alluaudite-type NaCdIn2(PO4)3: calculated and measured properties

Volume: calculated: r2SCAN+rVV10 12.65 Å³/atom; r2SCAN 12.82 Å³/atom | expt.: 12.70 Å³/atom (diffraction)